[DFT-r2SCAN] MgZnHgTe3 (#44): cell volume per atom = 32.5 Å³/atom
[rigid-ion Morse (force field)] forsterite (Mg2SiO4) (#62): cell volume per atom = 10.6 Å³/atom [experimental value: volume 10.37 Å³/atom (295 K, diffraction)]
[SevenNet-0 (machine-learned potential)] InAlO3 (R-3): cell volume per atom = 10.9 Å³/atom
[DFT-PBEsol] InGa2N2Sb (Imm2): cell volume per atom = 16.9 Å³/atom